Calculated properties

1. tetragonal Sr2Cu4GeAs3 (P-4m2), As(i)⁰, 30-atom supercell: GGA-PBEsol electronic density of states near the Fermi level (within about 0.4 eV) 0.339 states/eV per atom
2. hexagonal intermetallic TiGa6 (P6_3/mmc): r2SCAN+D3(BJ)-ATM+SOC electronic density of states near the Fermi level (within about 0.4 eV) 0.341 states/eV per atom
3. Ta4PtNi, (101) film, about 8 Å thick, with Cu for the outermost Ni: r²SCAN theoretical bandgap energy 0.00 eV
4. orthorhombic Sc5Si2Sb (Fmmm), Nb(Sc) (9-fold site), 1/20 substitution: r2SCAN+D3(BJ)-ATM (remark: doubtful: it includes the strain energy of another functional's geometry) substitution energy E_sub 0.69 eV
5. monoclinic Ga4Se3S (Cm): HSE06+D3(BJ) volume 22.9 Å³/atom
6. monoclinic Hg2Zn2STe3 (Cm), Te(Hg)⁰ (next to 2 S and 2 Te), 32-atom supercell: HSE theoretical maximum gap around the Fermi energy 0.376 eV, theoretical gap between the highest occupied and lowest unoccupied levels 0.376 eV
7. ScHfIrRh (F-43m), neutral Ir-on-Hf antisite, 32-atom cell: r²SCAN mean outward NN displacement Δr around the defect 0.102 Å, maximum host-atom displacement Δr_max 0.200 Å
8. hexagonal hafnium titanium nitride (HfTiN2) (P6_3/mmc), Ti(Hf)⁰, 32-atom supercell, referenced to the pure elements: r²SCAN (remark: doubtful) ΔE_f 0.12 eV
9. Ga2GeO5 (Pnnm), Nb substituting for Ge, 1 in 4: GGA-PBEsol theoretical maximum gap around the Fermi energy 2.502 eV, theoretical gap between the highest occupied and lowest unoccupied levels 0.000 eV
10. Ca4Mg (P-421c), (001) surface, 7.7 Å film: HSE (remark: doubtful: the k-mesh, or the interpolation on it, may be too coarse) work function Φ 2.71 eV
11. hexagonal tungsten iron phosphide (W2Fe3P) (P6_3/mmc), (10-10) face, d_slab = 12.3 Å: r²SCAN electronic density of states near the Fermi level (within about 0.2 eV) 0.589 states/eV per atom, electron spin polarization in an energy window around E_F -10.55 %, maximum spin magnetic moment on a single atom 2.914 Bohr magnetons
12. Mg9LaRh3 (P-1), neutral Mg vacancy (next to 1 La, 6 Mg and 3 Rh), 26-atom cell: r²SCAN electronic density of states near the Fermi level (within about 0.4 eV) 0.507 states/eV per atom
13. monoclinic copper silver aluminum oxide (CuAgAl2O4) (P2/m): LDA (remark: doubtful: it includes the strain energy of another functional's geometry) ΔE_mix vs. R-3m CuAlO2 and R-3m AgAlO2 13.11 meV atom⁻¹
14. Cu2In (Cmcm): r²SCAN a-axis lattice constant 8.838 Å, unit-cell parameter b 4.739 Å, c-axis length 4.294 Å, ρ_calc 8.935 g/cc, ⟨d_NN⟩ 2.578 Å, minimum atomic pair distance r_min 2.517 Å
15. rhombohedral Cd3HgS2Te2 (R3m), P(Te) (next to 1 Cd and 3 Hg), 1/8 substitution: MACE-MPA-0 (machine-learned potential) substitution energy E_sub 0.71 eV
16. monoclinic intermetallic Co3PdNi6(0 1 0) slab (P2_1/m), d_slab = 3.5 Å: GGA-PBEsol surface formation energy 2.55 J m-2
17. orthorhombic intermetallic Ni5Sn(1 0 0) slab (Cmmm), d_slab = 5.5 Å: r²SCAN electronic density of states near the Fermi level (within about 0.2 eV) 1.098 states/eV per atom, electron spin polarization in an energy window around E_F -57.57 %, maximum spin magnetic moment on a single atom 0.548 Bohr magnetons
18. tetragonal intermetallic KSrBi (P4/nmm): LDA volume 42.1 Å³/atom
19. TaNbSn (I4mm): PET-MAD-S 1.6 (machine-learned potential) volume 19.2 Å³/atom
20. orthorhombic hafnium zinc oxide (Hf3ZnO) (Cmcm): vdW-DF3-opt2 electronic density of states near the Fermi level (within about 0.4 eV) 0.621 states/eV per atom
21. Y3AlO6 (R-3), neutral Y interstitial, 40-atom cell: GGA-PBEsol theoretical maximum gap around the Fermi energy 3.498 eV, theoretical gap between the highest occupied and lowest unoccupied levels 0.270 eV
22. GdCu (Pm-3m): GGA-PBEsol volume 20.4 Å³/atom [experiment: volume 21.47 Å³/atom (diffraction)]
23. NaCl-type TmSb(0 0 1) slab, d_slab = 12.2 Å: PBEsol+U+SOC (remark: doubtful: it includes the strain energy of another functional's geometry) surface formation energy 0.86 J m-2
24. cubic intermetallic Nb15Rh (Pm-3m), Ta(Nb) (site 4 of 4), 1/30 substitution: r2SCAN+SOC electronic density of states near the Fermi level (within about 0.4 eV) 1.116 states/eV per atom
25. triclinic molybdenum tungsten osmium telluride (MoW3Os2Te8) (P1): HSE volume 25.6 Å³/atom
26. half-Heusler ZrPdGe, Hf(Zr), 1/8 substitution: HSE theoretical maximum gap around the Fermi energy 0.873 eV, theoretical gap between the highest occupied and lowest unoccupied levels 0.873 eV
27. Y2ScGe2 (P4/mbm), (100) surface, 7.3 Å film: HSE theoretical bandgap energy 0.00 eV
28. A15 V3Al, As(Al), x_As = 25%: LDA electronic density of states near the Fermi level (within about 0.4 eV) 1.367 states/eV per atom, total spin moment m_s of the cell 0.000 Bohr magnetons, maximum spin magnetic moment on a single atom 0.000 Bohr magnetons
29. Zr2ZnSi (Amm2): r²SCAN electronic density of states near the Fermi level (within about 0.4 eV) 0.593 states/eV per atom
30. hexagonal intermetallic Sr4Pd5Zn3 (P-6m2), Ar(i)⁰, 36-atom supercell, referenced to the pure elements: r2SCAN+SOC (remark: doubtful: it includes the strain energy of another functional's geometry) ΔE_f 2.88 eV
31. Heusler TiPd2In(1 1 0) slab, d_slab = 4.5 Å: HSE work function Φ 4.23 eV
32. tetragonal intermetallic TaV2Co5(1 0 0) slab (I4/mmm), d_slab = 9.0 Å: GGA-PBEsol surface formation energy 3.27 J m-2